Calculated properties

formula, space group, case, observed, method, remark, calculated band gap [eV]
LiN3Na2O6, Imm2, "(010)-oriented surface, film thickness 5.1 Å", -, HSE06@PBE, -, 4.41
tetragonal lithium indium oxide, -, "(110)-oriented surface, film thickness 4.6 Å", "bulk LiInO2 (tetragonal, I41/amd): band gap = 4.0 eV (powder, UV-vis diffuse reflectance)", HSE06@PBE, -, 2.52
yttrium niobium oxide Y3NbO7, Cmcm, -, -, r2SCAN, -, 3.26
Sb3ScSe2Te4, Pm, -, -, LDA, -, 0.40
RbNaF2, P4/mmm, "(110) surface, 5.3 Å film", -, LDA, -, 4.50
Y2In2AlN5, C2/m, -, -, WC, -, 1.37
ordered Sc0.5Al0.5N, -, "(11-20) thin film, ≈8-Å-thick layer, film plane {110} in the underlying cubic frame, outermost Al exchanged for In", -, LAK, -, 0.51
Hg3B2O6, R-3c, "sheet, 2 layers", -, HSE06@PBE, -, 4.63
ordered Mg0.5Zn0.5O, R-3m, "(11-20)-oriented surface, film thickness 6.1 Å", "Mg0.5Zn0.5O (alloy): band gap = 4.5 eV (film, metastable solid solution)", PBE, -, 0.82
Ge3C, P63mc, "(11-20) surface, 3.7 Å film", -, PBE, -, 0.25
GePb3SSe2Te, -, free-standing 2D crystal, -, HSE06@PBE, -, 1.54
GeMgO6Sc2, P21/c, "(010)-oriented surface, film thickness 8.0 Å", -, HSE06, -, 4.53
Ge3Si3N8, Pm, -, -, HSEsol, -, 4.82
ordered In0.75Ga0.25Te0.5Se0.5, C2, "(100)-oriented surface, film thickness 12.2 Å", -, PBEsol, "doubtful: the cells may differ in a second way, such as a distortion that only some of them made, so their differences needn't come from the stated change", 0.21
Hf2MoWFe8, P3m1, -, -, PBEsol, doubtful, 0.00
alpha-GeSe, Pnma, "sheet, 2 layers", "GeSe (Pnma): band gap = 1.26 eV (nanostructure, 4 layers, diffuse reflectance)", PBE0@PBE, -, 2.18
WMo3O12, Cm, "sheet, 2 layers", -, HSE06@PBE, -, 2.75
zinc-blende boron antimonide, -, "(110)-oriented surface, film thickness 5.6 Å", -, HSEsol, "doubtful: the run may have ended in a false, metastable or unconverged electronic or spin state", 0.00
ordered BaMo0.5W0.5O4, I-4, -, -, PBE0@PBE, -, 6.69
In2NPSr4, Amm2, "(010)-oriented surface, film thickness 5.9 Å", -, PBE, -, 0.00
hafnium tin sulfide HfSnS4, -, free-standing 2D crystal, -, HSE06, -, 1.18
potassium zinc oxide K2Zn2O3, P21/c, -, -, PBE+D3(BJ), -, 1.49
β-cristobalite silica, I-42d, "(110)-oriented surface, film thickness 7.1 Å", "bulk SiO2 (hexagonal, P3121): band gap = 8.9 eV (direct)", HSEsol, -, 5.33
alpha-copper gallium oxide, -, "(11-20)-oriented surface, film thickness 4.5 Å", "bulk CuGaO2 (R-3m): band gap = 2.55 eV (powder, optical absorption)", B3LYP+D3(BJ), -, 2.29